DFT results

crystal; space group; case; theory; remark; result; measured
Li2NiW2O8; P-1; -1% biaxial strain in the (010) plane; PET-OMat-S (machine-learned potential); -; "strain energy Es 1.487 meV/atom; average in-plane stress (σxx + σyy)/2 (tensile > 0) -2.222 GPa"; -
HfSiC2; P3m1; -; DFT (PBE); -; volume 13.2 Å3/atom; -
Ag3BiS3; R3c; -; PET-OMat-S (machine-learned potential); -; formation energy per atom -0.15 eV/atom; -
PdNiGe2; Pmn21; -0.8% biaxial strain in the (010) plane; MACE-MPA-0 (machine-learned potential); -; "strain energy Es 0.825 meV/atom; average in-plane stress (σxx + σyy)/2 (tensile > 0) -1.101 GPa"; -
HfPdSe4; P2/m; -; r2SCAN+rVV10; -; volume 23.2 Å3/atom; -
fluorite-type LuH₂; -; -; DFT-LDA; -; volume 9.9 Å3/atom; volume = 10.62 Å³/atom (diffraction)
BiCuSeO; No. 129; at 16 GPa; PET-OMat-S+D3(BJ) (machine-learned potential); without LO-TO splitting; maximum zone-center phonon frequency (no LO-TO splitting) 495 1/cm; -
TaVSe5; I4mm; -; DFT (r2SCAN); doubtful; max. atomic spin moment ms 1.209 μB; -
Ag₃Cu₃Bi₂; No. 25; -; DFT (PBE); -; "calculated density 10.10 g/cm3; avg. NN distance rNN 2.740 angstrom; a-axis lattice constant 4.478 angstrom; unit-cell edge length b 5.841 angstrom; lattice parameter c 5.862 angstrom; average Bi-site bond length (12 nearest neighbors) 3.120 angstrom"; -
Ti₃Mo₃Co₇; No. 160; -; DFT (PBEsol); -; electronic DOS in a window of about ±0.4 eV centered on the Fermi energy 1.170 states/eV per atom; -
Ag₂H₂OSe; No. 6; under +4.5% shear between [010] and [100]; DFT (PBEsol); doubtful: the gap is so narrow that the bands may be crossed or inverted; calculated band gap 0.10 eV; -
Li₂TaNbO₆; No. 38; -; DFT (PBE); -; calculated minimum direct band gap 3.413 eV; -
MnSe; No. 194; -; DFT (PBE); -; max. atomic spin moment ms 3.779 μB; -
perovskite YCrO₃; -; +1% equibiaxial strain in (100); DFT (r2SCAN); not the ground state; "a-axis lattice constant 5.499 angstrom; unit-cell edge length b 7.628 angstrom; lattice parameter c 5.299 angstrom; calculated density 5.645 g/cm3; avg. NN distance rNN 2.046 angstrom; minimum first-shell distance around Y 2.241 angstrom"; "YCrO3 (orthorhombic distorted perovskite, Pnma): a = 5.512, b = 7.535, c = 5.246 Å (ceramic, 300 K, Pnma setting, powder XRD, on the paper's own axes); unstrained YCrO3 (perovskite, Pnma): density = 5.746 g/cm³ (from unit-cell volume)"
double perovskite Ba₂ScSbO₆; -; -; DFT (PBE); -; "calculated density 6.265 g/cm3; avg. NN distance rNN 2.214 angstrom; a-axis lattice constant 8.290 angstrom; average Sc-site bond length (6 nearest neighbors) 2.123 angstrom"; "a = 8.2 Å (powder X-ray diffraction); Ba2ScSbO6 (tetragonal): density = 6.54 g/cm³"
α-B₆O; -; +1.6% [11̄00] uniaxial strain, lateral dimensions fixed; DFT (PBEsol); doubtful; mh* (harmonic average over directions) 0.532 m_e; -
In₂GaP₃; No. 156; +1% equibiaxial strain in (0001); GFN1-xTB (tight binding); -; "strain energy Es 1.947 meV/atom; average in-plane stress (σxx + σyy)/2 (tensile > 0) 1.237 GPa"; -
Al₄N₃P; No. 215; -; DFT (PBEsol); without LO-TO splitting; maximum zone-center phonon frequency (no LO-TO splitting) 580 1/cm; -
Rh₂S₃; No. 167; at 3 GPa; vdW-DF; without LO-TO splitting; maximum zone-center phonon frequency (no LO-TO splitting) 408 1/cm; -
HfTi₃O₈; No. 65; -1.5% equibiaxial strain in (010); DFT (PBEsol); -; "longest O–neighbour distance in the first coordination sphere 2.062 angstrom; lattice strain perpendicular to the (010) planes 0.505 %"; -
ReRu; P-3m1; -; DFT (PBEsol); -; formation energy per atom -0.03 eV/atom; -
Rb₂AgBiCl₆; No. 123; -; DFT (PBE); -; "a-axis lattice constant 5.420 angstrom; lattice parameter c 11.40 angstrom; calculated density 3.473 g/cm3; avg. NN distance rNN 2.847 angstrom"; -
NiAl; No. 198; -; DFT (PBE); -; electronic DOS in a window of about ±0.2 eV centered on the Fermi energy 0.305 states/eV per atom; -
Ga₂InAs₃; No. 156; -; DFT (PBE); -; volume 25.7 Å3/atom; -